formula  symmetry  system  functional  volume per atom [Å^3/atom]  observed
Zn<sub>3</sub>InGaSe<sub>6</sub>  R3, no. 146  -  DFT-HSE06  25.1  -
Sr3Zn2Sn2  Immm  -1.5% biaxial strain in the (001) plane  DFT-PBEsol  29.4  -
CaTi2O4-type MgAl<sub>2</sub>O<sub>4</sub>  -  (001) biaxial strain, ε = +2.4%  DFT-PBEsol  8.9  unstrained MgAl2O4 (Fd-3m): volume = 9.42 Å³/atom (diffraction)
BaSrTiRuO6  F-43m  -  r²SCAN+D3(BJ)  12.3  -
AgSnTlS<sub>3</sub>  Cmcm, no. 63  (001) biaxial strain, ε = -0.8%  DFT-PBEsol  22.3  -
In4GaScN6  Pmm2  -  DFT-r2SCAN  14.7  -
Sr<sub>3</sub>Cd<sub>2</sub>P<sub>4</sub>  C2/m, no. 12  -  DFT (LDA)  23.2  -
TiRu<sub>2</sub>MoN<sub>4</sub>  P-3m1, no. 164  under 3 GPa  PET-MAD-S 1.6 (machine-learned potential)  9.7  -
Zr<sub>2</sub>Pd<sub>2</sub>InP  I-42d, no. 122  -  PET-MAD-S 1.6 (machine-learned potential)  19.8  -
Fe<sub>5</sub>Pt<sub>3</sub>  P4/mmm, no. 123  -  SevenNet-l3i5 (machine-learned potential)  13.7  -
Mg<sub>3</sub>CdSn<sub>2</sub>S<sub>6</sub>  P4mm, no. 99  -  rev-vdW-DF2  24.4  -
TaPt<sub>5</sub>  P-62m, no. 189  -  PET-OMat-S (machine-learned potential)  15.8  -
Sn<sub>5</sub>C<sub>4</sub>O  Immm, no. 71  -  DFT-HSE06  13.7  -
Na<sub>2</sub>TlScCl<sub>6</sub>  P4/mmm, no. 123  -  DFT-r2SCAN  32.8  -
TbOF  Cmme, no. 67  -  r²SCAN-L  12.0  -
ScCoNiGe<sub>2</sub>  I-4m2, no. 119  -  DFT-PBEsol  14.5  -